formula; symmetry; case; lab value; functional; remark; result
YInHf2O7; Imma; -; -; SevenNet-l3i5 (machine-learned potential); -; softest optical mode frequency at q = 0 (negative if unstable) -89.05 cm-1
C5H5Br2N; Pca2_1; at p = 4.5 GPa; C5H5Br2N (Pca21) at ambient pressure: volume 13.58 Å³/atom (297 K, diffraction); r2SCAN+rVV10; -; cell volume per atom 10.8 Å³/atom
Ga8AsP3Sb4; C2; on the lattice of Al8AsP3Sb4; -; DFT-r2SCAN; -; "average nearest-neighbour interatomic distance 2.464 Å; mean Ga-site bond distance (CN = 4) 2.535 Å"
ZrNiGa; P-62m; -; -; DFT-r2SCAN; -; average DOS within approximately ±0.2 eV of the Fermi level 0.348 states/eV per atom
Sc4PtNi2In; R-3m; -; -; MACE-MPA-0 (machine-learned potential); -; ΔH_f -0.63 eV/atom
PoBiBr; P3m1; uniaxial [11-20] strain of +1%; -; rev-vdW-DF2; -; electron band mass 0.12 m_0
Cd2BiSbO6; R-3; keeping the Zn2BiSbO6 lattice; -; DFT-r2SCAN; -; "threshold energy for strong absorption (10 per micrometer) 3.498 eV; R at 589 nm 15.06 %; refractive index at 589 nm 2.268; extinction coefficient at 589 nm 0.000; refractive index at 193 nm 2.052; extinction coefficient at 193 nm 0.893"
KAlSnPbO6; R3; -; -; HSE12s; -; computed lowest direct bandgap 2.067 eV
CaCu3O4; Cmmm; uniaxial [010] strain of -1.5%; -; r2SCAN+D3(BJ); -; largest local magnetic moment (spin contribution) 0.571 μB
Ag2In2S3Te; C2; -; -; SG4; -; bulk modulus 55 GPa
PdPt; Cmmm; -; -; DFT-r2SCAN; doubtful: the cells may differ in a second way, such as a distortion that only some of them made, so their differences needn't come from the stated change; "average nearest-neighbour interatomic distance 2.719 Å; unit cell dimension a 4.711 Å; lattice parameter b 8.276 Å; c-axis lattice parameter 4.705 Å; mean Pd-site bond distance (CN = 12) 2.835 Å"
YScInN3; Imm2; -; -; PET-OMAD-S+D3(BJ) (machine-learned potential); -; "Voigt–Reuss–Hill shear modulus 108.6 GPa; Hill-averaged Young's modulus 272.4 GPa; VRH Poisson's ratio 0.254; longitudinal wave velocity of the polycrystalline aggregate 7.120 km/s; S-wave velocity of the polycrystalline material 4.089 km/s; Debye temperature from elastic wave velocities 584.4 K"
NiPd2CuSn4; C2/m; uniaxial [001] strain of -2.4%; -; DFT-HSE06; -; cell volume per atom 18.9 Å³/atom
dry ice (carbon dioxide); -; -; -; rVV10; -; E − E(P42/mnm) -7.15 meV atom⁻¹
AmCl2; P2_1/c; -; -; DFT-PBEsol; -; ΔH_f -2.16 eV/atom
C5H4Br2OS2; C2/c; at 2 GPa; -; DSH; -; computed lowest direct bandgap 4.215 eV
rock salt gallium nitride; -; (110)-plane biaxial strain: -0.75%; unstrained GaN (P63mc): volume 11.52 Å³/atom (diffraction); DFT-PBEsol; -; cell volume per atom 9.3 Å³/atom
ordered NaBr0.5I0.5; -; sheet, keeping the Ag2BrI lattice; -; DFT-PBEsol; doubtful; conduction band minimum below the vacuum level 2.81 eV
Pb2Zn2S3Te; R3m; keeping the Pb2Cd2S3Te lattice; -; DFT-PBEsol; -; orientationally averaged effective hole mass (harmonic average) 1.308 m_0
CdZnS2; Amm2; -; -; DFT-r2SCAN; doubtful: two programs disagree under PBEsol; extinction coefficient at 193 nm 1.732
sulfur; C2/m; at p = 8 GPa; S (native sulfur, Fddd) at ambient pressure: band gap 2.6 eV (approximate); HSE06+D3(BJ); -; computed VBM–CBM gap 0.00 eV
tetragonal silver gallium sulfide; -; (100)-plane biaxial strain: -1.6%; "unstrained AgGaS2 (I-42d): c = 10.28 Å; unstrained AgGaS2 (chalcopyrite, I-42d): density 4.7 g/cm³ (298 K)"; DFT-HSE06; -; "c-axis lattice parameter 10.28 Å; D_calc 4.680 g/cm3; average nearest-neighbour interatomic distance 2.350 Å; shortest Ag–neighbor distance in the first coordination shell 2.556 Å; maximum distance from Ag to its first-shell neighbors 2.564 Å; strain perpendicular to the (100) plane 2.046 %"
CaPt6B2; P6/mmm; at p = 4.5 GPa; -; DFT-r2SCAN; -; dilatation ΔV/V -2.329 %
LiCa4TaNb2O12; I4/mmm; -; -; MN15; -; computed VBM–CBM gap 5.90 eV